DFT results

Within WC, AuZn3 (P-6m2) is found to have an electronic DOS in a window of about ±0.2 eV centered on the Fermi energy of 0.213 states/eV per atom, a polycrystalline shear modulus in the Voigt-Reuss-Hill approximation of 44.72 GPa, an E_Hill of 119.9 GPa, a C11 of 170.3 GPa, a C12 of 107.4 GPa and a C13 of 86.13 GPa.
trigonal Al₅InAs₆ (P3m1, no. 156) (shear strain of +1.2% between the [11̄00] and [112̄0] directions) was studied in AM05 (remark: doubtful), where its effective mass of electrons equals 0.33 mₑ.
trigonal Mo₃Nb₂TiN₆ (P3m1, no. 156) (shear strain of +2.25% between the [112̄0] and [11̄00] directions) was studied in DFT-PBEsol, where its electronic DOS in a window of about ±0.4 eV centered on the Fermi energy equals 0.413 states/eV per atom, its strain energy E_s equals 2.315 meV per atom and its shear stress τ equals 3.544 GPa.
C14 Mn₂Ti (+2% equibiaxial strain in (0001)) was studied in DFT (LDA), where its electronic DOS in a window of about ±0.4 eV centered on the Fermi energy equals 1.310 states/eV per atom, its strain energy E_s equals 11.02 meV per atom and its average in-plane stress (tensile positive) equals 6.972 GPa.
tetragonal PtPd (P4/mmm, no. 123) (cell parameters taken from NiPt) was studied in SevenNet-0 (machine-learned potential), where its polycrystalline shear modulus in the Voigt-Reuss-Hill approximation equals 91.69 GPa, its E_Hill equals 258.6 GPa, its C11 equals 610.7 GPa, its C12 equals 357.5 GPa, its C13 equals 471.7 GPa and its C33 equals 502.4 GPa.
Within PET-MAD-S 1.6 (machine-learned potential), rock-salt NaBr (Fm3̄m, no. 225) is found to have a V/N of 26 Å3/atom. Experimentally, it has a volume of 26.64 Å³/atom (diffraction).
trigonal Zn₂SSe (P3m1, no. 156) (uniaxial strain ∥ [0001]: +0.5%) was studied in MACE-MPA-0 (machine-learned potential), where its strain energy E_s equals 0.166 meV per atom and its uniaxial stress (tension positive) equals 0.499 GPa.
Within PET-OMat-S (machine-learned potential), trigonal YLuO₃ (P3m1, no. 156) (-1% equibiaxial strain in (0001)) is found to have a strain energy E_s of 2.412 meV per atom and an average in-plane stress (tensile positive) of -2.971 GPa.
Within DFT-r2SCAN, tetragonal AgCoErB₂ (I4̄m2, no. 119) is found to have a magnetic moment of 0.8 μB per atom.
perovskite CaCsF₃ (under biaxial strain of +2% in the (001) plane, other dimensions fixed) was studied in PBE0@PBE, where its theoretical minimum direct energy gap equals 9.962 eV.
Within DFT-r2SCAN, cubic NbN (Fm3̄m, no. 225) is found to have an electronic DOS in a window of about ±0.2 eV centered on the Fermi energy of 0.475 states/eV per atom, an average v_F of 8.497 10⁵ m/s, a polycrystalline shear modulus in the Voigt-Reuss-Hill approximation of 126.5 GPa, an E_Hill of 335.9 GPa, a C11 of 676.6 GPa and a C12 of 149.3 GPa. In experiments on it, the shear modulus is 165 GPa (Voigt average of elastic constants measured by neutron scattering), the Young's modulus is 400 GPa (sound velocity), the C11 is 608 GPa (295 K, neutron scattering) and the C12 is 134 GPa (295 K, neutron scattering).
Within PET-OMat-S (machine-learned potential), monoclinic IrOsSe₄ (P2/m, no. 10) (remark: doubtful: it includes the strain energy of another functional's geometry) is found to have a heat of formation of -0.1 eV per atom.
Within DFT-PBEsol, trigonal WHfN₂ (P3̄m1, no. 164) is found to have a cell parameter a of 2.909 Å, a c of 5.835 Å, a density ρ of 15.16 g/cm^3, a mean nearest-neighbour distance of 2.208 Å, a minimum distance from W to its nearest neighbors of 2.191 Å and a d_max from W to its first coordination shell of 2.191 Å.
Within rev-vdW-DF2, rhombohedral La₂GeCl₂ (R3̄m, no. 166) is found to have a minimum optical phonon frequency ω_min at the Γ point (imaginary modes negative) of 76.96 1/cm.
monoclinic Ti₂SnPb₃O₉ (Cm, no. 8) (uniaxial strain ∥ [010]: -0.5%) was studied in PBE0 (remark: doubtful: the cell may not be fully relaxed), where its theoretical minimum direct energy gap equals 4.664 eV.
orthorhombic SnGeSi₁₄ (Amm2, no. 38) was studied in DFT-PBE, where its V/N equals 21 Å3/atom.